Calculated properties

LaCuOSe (lanthanum copper oxyselenide) (space group P4/nmm) was studied in LAK, where its volume equals 19.0 Å³ per atom. In experiments on it, the volume is 18.19 Å³/atom (diffraction). Within r²SCANh, Bi2Mo3O12 (dibismuth trimolybdenum dodecaoxide) (space group P2_1/c) is found to have a volume of 14.1 Å³ per atom. When it is measured, the volume is 14.13 Å³/atom (296 K, diffraction). Fe4CaSb12 (space group Im-3) was studied in optB86b-vdW, where its volume equals 22.5 Å³ per atom. Within revPBE, In2Ba2Se5 (space group Pbca) is found to have a volume of 33.7 Å³ per atom. In experiments on it, the volume is 30.57 Å³/atom (diffraction).